First-principles data

At the BEEF-vdW level, Ir7GeSi6 [P4/mmm] shows an average DOS within approximately ±0.4 eV of the Fermi level of 0.479 states/eV per atom.
At the r2SCAN+rVV10 level, Zr$_{2}$Ti$_{2}$Fe$_{2}$As$_{3}$ [Ima2, #46] shows an average DOS within approximately ±0.4 eV of the Fermi level of 0.597 states/eV per atom.
According to rVV10, AlGaS$_{2}$ [Cm, #8] (remark: doubtful) has an electron effective mass of 0.47 m₀.
According to MS0, YFeSn [P4/nmm] (on the lattice of YFeGe) has a spin polarization P close to the Fermi level of -1.07 % and a highest spin moment of any atom of 2.300 μ_B.
At the PBEsol level, BaAlTe$_{2}$F [P4/mmm, #123] shows a mean atomic volume of 25.4 Å3/atom.
At the r2SCAN level, LaSn$_{2}$TaO$_{6}$ [Fm$\bar{3}$m, #225] shows an electron effective mass of 0.29 m₀.
At the MACE-MPA-0 (machine-learned potential) level, Pt$_{2}$NiAuAl$_{6}$ [P3m1, #156] shows a Voigt–Reuss–Hill shear modulus of 67.04 GPa, an aggregate Young's modulus Y (VRH) of 174.1 GPa, a C11 of 220.3 GPa, a C12 of 97.38 GPa, a C13 of 99.34 GPa and a C33 of 266.3 GPa.
According to r2SCAN, KMgBiI$_{6}$ [P312, #149] (remark: doubtful) has a harmonic mean of the directional hole effective masses of 2.249 m₀.
According to r2SCAN+rVV10, SnVPt$_{2}$Se$_{8}$ [P2/m, #10] has a bulk modulus B of 43 GPa.
According to LDA, La$_{2}$PtCuAl$_{4}$ [Amm2, #38] has a mean atomic volume of 19.9 Å3/atom.
At the r2SCAN level, Co$_{3}$Au$_{3}$Ag$_{2}$ [Pm, #6] shows an average DOS within approximately ±0.4 eV of the Fermi level of 0.505 states/eV per atom and a highest spin moment of any atom of 2.089 μ_B.
According to EAM (force field), Fe$_{3}$Ni [R$\bar{3}$m, #166] has a C44 of 55.55 GPa, a VRH Poisson's ratio of 0.324, a polycrystalline longitudinal sound velocity of 5.541 km/s, a v$_{t}$ (polycrystal) of 2.827 km/s and a Debye characteristic temperature from elastic data of 416.0 K.
According to PET-OMAD-S (machine-learned potential), Na$_{2}$TeCl$_{4}$Br$_{2}$ [I4/mmm, #139] has a mean atomic volume of 28.7 Å3/atom.
At the r2SCAN level, Cs$_{2}$TiF$_{2}$I$_{4}$ [C2/m, #12] shows a harmonic mean of the directional hole effective masses of 1.015 m₀ and a median of the optical transition energies of 6.522 eV.
According to CHGNet 0.3.0 (machine-learned potential), CsRb2RhO4 [I-4m2] (-1% uniaxial strain along [001]) has a mean atomic volume of 22.8 Å3/atom.
According to PET-OMat-S (machine-learned potential), Gd$_{2}$CoAl$_{4}$Si$_{2}$ [I4/mmm, #139] (+4.5% shear strain between [110] and [001]) has a strain-induced change in total energy of 6.123 meV/atom and a τ of 2.488 GPa.
At the EAM (force field) level, Pt$_{2}$AuAl [P4/mmm, #123] (remark: doubtful: it relaxed to a cell whose proportions differ from the given one's by over 8%) shows a mean atomic volume of 15.6 Å3/atom.
At the PBEsol+SOC level, Co$_{7}$Ag [Fm$\bar{3}$m, #225] shows an average DOS within approximately ±0.2 eV of the Fermi level of 1.334 states/eV per atom, a highest spin moment of any atom of 1.707 μ_B and a magnitude of the largest atomic orbital magnetic moment of 0.086 μ_B.
At the MACE-MPA-0 (machine-learned potential) level, BaRhSO$_{6}$ [P312, #149] shows a frequency of the lowest Γ-point optical mode (negative values denote imaginary frequencies) of 91.04 1/cm.
At the HSE06 level, Pb6CdSnSe8 [P2/m] shows a shortest Se nearest-neighbour distance of 2.916 Å and a longest Se–X distance (X = first-shell neighbor) of 3.176 Å.
According to HSE06+D3(BJ), C10H4Br2N4S4 [P21/c] (at 3 GPa) has a mean atomic volume of 12.8 Å3/atom. Experimentally, C10H4Br2N4S4 (P21/c) at ambient pressure has a volume of 15.41 Å³/atom (296 K, diffraction).
At the rev-vdW-DF2 level, C$_{8}$H$_{22}$N$_{2}$O$_{20}$ [P$\bar{1}$, #2] (at 1.5 GPa) (remark: doubtful: the cell's symmetry or starting geometry may have kept it from a lower structure) shows a calculated E$_{g}$ (direct) of 3.166 eV. Measurements on C8H22N2O20 (P-1) at ambient pressure find an optical gap of 4.01 eV.
At the rVV10 level, SbI$_{3}$ [P$\bar{3}$1m, #162] shows a mean atomic volume of 41.5 Å3/atom. In the lab, SbI3 (R-3) shows a volume of 42.20 Å³/atom (diffraction).
According to PET-OMat-S (machine-learned potential), MgZn$_{5}$Se$_{2}$Te$_{4}$ [P3m1, #156] has a frequency of the lowest Γ-point optical mode (negative values denote imaginary frequencies) of 24.31 1/cm.